Calculated properties

DFT (PBEsol) run on MgCd3Se3Te in P3m1 finished: volume = 29.2 Å³/atom
rVV10 run on Sn2HgS3 in I4/mmm finished: volume = 24.3 Å³/atom
rev-vdW-DF2 run on ordered WSe1.25S0.75 in Cm, under uniaxial strain of +1.5% in the [010] direction finished: volume = 19.8 Å³/atom
HSE06 hybrid DFT run on Cd2Zn2Se3Te in C2, +0.5% biaxial strain in the (001) plane finished: volume = 27.4 Å³/atom
DFT (PBEsol) run on CaCuO2 in Cmmm, (010) in-plane biaxial strain of +3% finished: volume = 12.1 Å³/atom
r²SCAN+D3(BJ) run on V2Se3SH2 in Pm finished: volume = 14.5 Å³/atom
r2SCAN meta-GGA run on cubic perovskite potassium niobate finished: volume = 12.8 Å³/atom; vs experiment: KNbO3 (P4mm): volume = 12.98 Å³/atom (diffraction)
rev-vdW-DF2 run on TaSnSSe3 in P3m1 finished: volume = 23.4 Å³/atom
DFT (PBEsol) run on Hf2TaCo9 in R-3m, (0001) in-plane biaxial strain of +1.5% finished: volume = 12.3 Å³/atom
vdW-DF3-opt2 run on Na3Ba3P2Bi in P-62m, under 3 GPa finished: volume = 28.0 Å³/atom
r²SCAN+rVV10 run on YCo2NiGa4 in R-3m, under uniaxial strain of -1.5% in the [0001] direction finished: volume = 14.6 Å³/atom
r2SCAN meta-GGA run on La10Ag8LiZn in I4/mmm finished: volume = 27.7 Å³/atom
MACE-MPA-0 (machine-learned potential) run on ZnB2O4 (zinc metaborate) in I4/m finished: volume = 10.5 Å³/atom
rev-vdW-DF2 run on ReMo2Se4Te2 in P3m1 finished: volume = 22.9 Å³/atom
r2SCAN meta-GGA run on Nb5Ag2 in I4/mmm, (110) in-plane biaxial strain of +1.2% finished: volume = 18.0 Å³/atom
DFT (PBEsol) run on ordered Cs2Mg0.5Cd0.5Ge in C2/m finished: volume = 39.9 Å³/atom
SevenNet-0 (machine-learned potential) run on TiMoIr4Ag2 in P-4m2 finished: volume = 15.4 Å³/atom
MACE-MPA-0 (machine-learned potential) run on Ba4Au2BiP in Pmmm finished: volume = 34.4 Å³/atom
MACE-MPA-0 (machine-learned potential) run on Co9AgCu2 in P-1 finished: volume = 11.7 Å³/atom
GAM run on Na2UO4 (sodium monouranate) in Cmmm finished: volume = 17.0 Å³/atom; vs experiment: Na2UO4 (Pccn): volume = 14.49 Å³/atom (diffraction)
HSE06 hybrid DFT run on V3Rh2Pt in P4/mmm finished: volume = 13.4 Å³/atom
DFT (PBEsol) run on ordered GeSe0.75Te0.25 in R3m finished: volume = 26.2 Å³/atom
MACE-MPA-0 (machine-learned potential) run on ordered Si0.5Sn0.5 in Fm-3m finished: volume = 22.2 Å³/atom
rev-vdW-DF2 run on SnSi4C in P3m1 finished: volume = 18.3 Å³/atom